At the PBE level, Ru2NbN3 in P-3m1 shows a density of 9.256 g/cm³, a mean distance to the nearest neighbour of 2.133 Å, a lattice constant a of 3.230 Å, a lattice constant c of 6.693 Å and a mean distance from the Ru site to its 6 nearest neighbours of 2.158 Å.
At the PBEsol level, ZnCNi3 in Pm-3m (on the lattice of MgCNi3) shows a net magnetic moment of 0.00 μB per atom.
According to LDA, PdPtSe2 in R3m has a formation energy of -0.27 eV per atom.
At the PBE level, Nd2Fe3CoSi4 in P-4m2 shows a formation energy of -0.67 eV per atom.
According to LDA, ordered Sn0.5Ge0.5S in R-3m has a formation energy of -0.48 eV per atom.
At the r2SCAN level, BaAlSi in P-6m2 shows a formation energy of -0.47 eV per atom.
At the PBEsol level, Li2CdGeO4 in C2/m shows a volume of 10.2 Å³ per atom. In experiments on Li2CdGeO4 (Pmn21), the volume is 11.65 Å³/atom (diffraction).
According to SevenNet-0 (machine-learned potential), MgZn5O6 in P3m1 has a volume of 12.4 Å³ per atom.
According to r2SCAN, LiHg3 in P63/mmc (+3.6% biaxial strain parallel to (0001)) has a density of states within about 0.2 eV of the Fermi level of 0.283 states/eV per atom.
At the HSE06 level, an ultrathin sheet of Mg2SiSe6S (strained +0.75% along both in-plane axes) (remark: doubtful: the cells may differ in a second way, such as a distortion that only some of them made, so their differences needn't come from the stated change) shows a theoretical band gap of 1.79 eV.
According to r2SCAN, ordered InTe0.5S0.5 in Ima2 has a formation energy of -0.46 eV per atom.
At the PBE level, LiRhAl2 in Fm-3m (+2% biaxial strain parallel to (001)) (remark: without LO-TO splitting) shows a highest zone-center phonon frequency of 438 cm⁻¹.
At the r2SCAN+D3(BJ) level, CuGaW2O8 in P2 (-2.4% [001] uniaxial strain) shows a volume of 10.5 Å³ per atom.
At the PBE0@PBE level, ZrSi2O6 in C222 shows a theoretical smallest direct gap of 7.772 eV.
According to PET-OMAD-S (machine-learned potential), Ga3PAs2 in Imm2 has an energy relative to the Pmn21 order of -1.570 meV/atom.
According to PBEsol, Pb2LaNbO6 in Fm-3m has a lowest optical phonon at the zone centre (negative if imaginary) of -219.9 cm⁻¹.
At the PBE0@PBE level, an ultrathin sheet of indium monotelluride (lattice fixed to that of InSe) shows an electron affinity of 2.90 eV.
According to rev-vdW-DF2, Pd3Bi2AlI2 in I-4m2 (pressurized to 3 GPa) has a density of states within about 0.2 eV of the Fermi level of 0.342 states/eV per atom.
According to HSE06, Ge2SiN4 in I-42d has a theoretical band gap of 3.87 eV.
According to PBE, ordered BiIn0.5Ga0.5O3 in P-6m2 has a mean electron effective mass of 0.41 electron masses.
According to PET-OMAD-S (machine-learned potential), Zn4Se3Te in Cm (+3% uniaxial strain along [010]) has an energy relative to the unstrained cell of 4.756 meV/atom and a uniaxial stress, positive in tension of 2.087 GPa.
At the r2SCAN+rVV10 level, TiPI in P3m1 (pressurized to 1 GPa) shows a volume of 23.9 Å³ per atom.
According to LDA, IrCu in P4/mmm has a resistivity times mean free path, ρλ (in the basal plane) of 3.975 10⁻¹⁶ Ω m² and a resistivity times mean free path, ρλ (along c) of 5.071 10⁻¹⁶ Ω m².
At the PET-OMat-S (machine-learned potential) level, Cd3GaN in Pm-3m shows a lowest optical phonon at the zone centre (negative if imaginary) of -27.10 cm⁻¹.
At the PBE+D3(BJ) level, Pt3SSe5 in P3m1 (+2% biaxial strain parallel to (0001)) shows a lattice constant a of 3.816 Å, a lattice constant c of 13.93 Å, a density of 9.571 g/cm³, a mean distance to the nearest neighbour of 2.519 Å, a shortest distance from Pt to its first shell of neighbours of 2.470 Å and a longest distance from Pt to its first shell of neighbours of 2.536 Å.
At the r2SCAN level, PtCu in Cmmm (at 12 GPa) shows a volume of 13.2 Å³ per atom.
At the r2SCAN+D3(BJ) level, In4Ga3AlN8 in Pm (+4.5% shear strain between [001] and [010]) shows a theoretical band gap of 0.71 eV.
According to PBEsol, ordered Ba0.5Sr0.5RuO3 in Amm2 has a volume of 12.5 Å³ per atom.
According to PBE, MgCu2SiO4 in P-3m1 has a volume of 11.0 Å³ per atom.
According to AM05, ordered Ta0.5Nb0.5N in Imm2 (+3% strain along [001], no Poisson relaxation) (remark: doubtful) has a density of states within about 0.2 eV of the Fermi level of 0.072 states/eV per atom.
At the r2SCAN level, an ultrathin sheet of ordered Mg0.5Cd0.5Cl2 (+4% in-plane uniaxial strain perpendicular to the shortest lattice vector) shows an ionization potential of 8.21 eV.
At the PW91 level, InAlO3 in R32 (remark: doubtful: it includes the strain energy of another functional's geometry) shows a formation energy of -2.28 eV per atom.